Calculated properties

PET-OMAD-S (machine-learned potential) run on Sn2Ge3Si3 (space group Pm) (remark: without LO-TO splitting) finished: highest zone-center phonon frequency = 416 cm-1
PET-MAD-S 1.6 (machine-learned potential) run on TaSi4C5 (space group R3m) (remark: without LO-TO splitting) finished: highest zone-center phonon frequency = 869 cm-1
PBEsol+D3(BJ)-ATM run on α-MgH2 (space group P42/mnm, #136) (remark: without LO-TO splitting) finished: highest zone-center phonon frequency = 1516 cm-1
SevenNet-0 (machine-learned potential) run on Pb3S2Se (space group P-3m1, #164), uniaxial strain ∥ [0001]: +1.5% (remark: without LO-TO splitting) finished: highest zone-center phonon frequency = 220 cm-1
SevenNet-l3i5 (machine-learned potential) run on GaLu3O6 (space group R3, #146) (remark: without LO-TO splitting) finished: highest zone-center phonon frequency = 607 cm-1
GGA-PBE run on GaSb (remark: without LO-TO splitting) finished: highest zone-center phonon frequency = 210 cm-1; vs experiment: highest zone-centre phonon = 226 cm⁻¹ (by Raman scattering, on a bulk sample)
GGA-PBEsol run on BaS2 (space group Cmcm, #63) (remark: without LO-TO splitting) finished: highest zone-center phonon frequency = 464 cm-1; vs experiment: BaS2 (C2/c): highest zone-centre phonon = 474 cm⁻¹ (nanostructure, Raman)
GGA-PBEsol run on TiSiC2 (space group P3m1, #156), (0001) in-plane biaxial strain of -1% (remark: without LO-TO splitting) finished: highest zone-center phonon frequency = 814 cm-1
GGA-PBE run on cubic CaZrO3 (space group Pm-3m) (remark: without LO-TO splitting) finished: highest zone-center phonon frequency = 578 cm-1
GGA-PBEsol run on rock-salt HfB (space group Fm-3m) (remark: without LO-TO splitting) finished: highest zone-center phonon frequency = 473 cm-1
MACE-MPA-0 (machine-learned potential) run on InGa2Al3P6 (space group Pm, #6) (remark: without LO-TO splitting) finished: highest zone-center phonon frequency = 426 cm-1
PET-OMAD-S (machine-learned potential) run on Zn3InPAs2 (space group P-6m2, #187) (remark: without LO-TO splitting) finished: highest zone-center phonon frequency = 360 cm-1
PET-OMat-S (machine-learned potential) run on HfSn3S8 (space group R-3m, #166) (remark: without LO-TO splitting) finished: highest zone-center phonon frequency = 317 cm-1
SevenNet-0 (machine-learned potential) run on Zn2In2O5 (space group P63/mmc, #194) (remark: without LO-TO splitting) finished: highest zone-center phonon frequency = 642 cm-1
PET-OMat-S (machine-learned potential) run on As2SeTe2, ultrathin sheet, with the lattice vectors of Sb2SeTe2 (remark: without LO-TO splitting) finished: highest zone-center phonon frequency = 180 cm-1
GGA-PBE run on IrIn (space group Pm-3m) (remark: without LO-TO splitting) finished: highest zone-center phonon frequency = 152 cm-1
PET-OMAD-S (machine-learned potential) run on FeSe, ultrathin sheet, both in-plane lattice constants changed by +1% (remark: without LO-TO splitting) finished: highest zone-center phonon frequency = 331 cm-1
PET-OMAD-S (machine-learned potential) run on ZrNb2Mo3N6 (space group P3m1, #156) (remark: without LO-TO splitting) finished: highest zone-center phonon frequency = 599 cm-1
GGA-PBEsol run on rock-salt InN (space group Fm-3m), at 6 GPa (remark: without LO-TO splitting) finished: highest zone-center phonon frequency = 310 cm-1; vs experiment: InN (F-43m): highest zone-centre phonon = 457 cm⁻¹ (film, Raman scattering)
PET-MAD-S 1.6 (machine-learned potential) run on TaNb2CN2 (space group P-6m2, #187) (remark: without LO-TO splitting) finished: highest zone-center phonon frequency = 725 cm-1
PET-OMat-S (machine-learned potential) run on Al2PSb (space group R3m, #160), 2 GPa (remark: without LO-TO splitting) finished: highest zone-center phonon frequency = 418 cm-1
PET-OMat-S (machine-learned potential) run on Zr2TaMoC4 (space group C2/m, #12) (remark: without LO-TO splitting) finished: highest zone-center phonon frequency = 687 cm-1
SevenNet-0 (machine-learned potential) run on α-Ti, (0001) in-plane biaxial strain of -1.6% (remark: without LO-TO splitting) finished: highest zone-center phonon frequency = 89 cm-1
GGA-PBE run on LaZnSbS (space group P4/nmm, #129) (remark: without LO-TO splitting) finished: highest zone-center phonon frequency = 287 cm-1
MACE-MPA-0 (machine-learned potential) run on Pd6GeSi2 (space group P-6, #174) (remark: without LO-TO splitting) finished: highest zone-center phonon frequency = 347 cm-1
GGA-PBE run on FeCo2 (space group I4/mmm, #139) (remark: without LO-TO splitting) finished: highest zone-center phonon frequency = 262 cm-1
PET-MAD-S 1.6 (machine-learned potential) run on Ga5AlN6 (space group Cm) (remark: without LO-TO splitting) finished: highest zone-center phonon frequency = 744 cm-1
SevenNet-l3i5 (machine-learned potential) run on Zn2ZrGeO6 (space group R3, #146) (remark: without LO-TO splitting) finished: highest zone-center phonon frequency = 697 cm-1
revTPSS run on CsCl-type AgZn (remark: doubtful; without LO-TO splitting) finished: highest zone-center phonon frequency = 181 cm-1
GGA-PBEsol run on rutile TiO2, (001) in-plane biaxial strain of -1% (remark: without LO-TO splitting) finished: highest zone-center phonon frequency = 813 cm-1; vs experiment: unstrained TiO2 (rutile, P42/mnm): highest zone-centre phonon = 826 cm⁻¹ (Raman-active B2g mode)
PET-OMAD-S+D3(BJ) (machine-learned potential) run on Bi2Se3, ultrathin sheet (remark: without LO-TO splitting) finished: highest zone-center phonon frequency = 199 cm-1
GGA-PBE run on AlN, with the lattice vectors of WN (remark: without LO-TO splitting) finished: highest zone-center phonon frequency = 881 cm-1; vs experiment: AlN (F-43m): highest zone-centre phonon = 646 cm⁻¹ (film, infrared spectroscopic ellipsometry)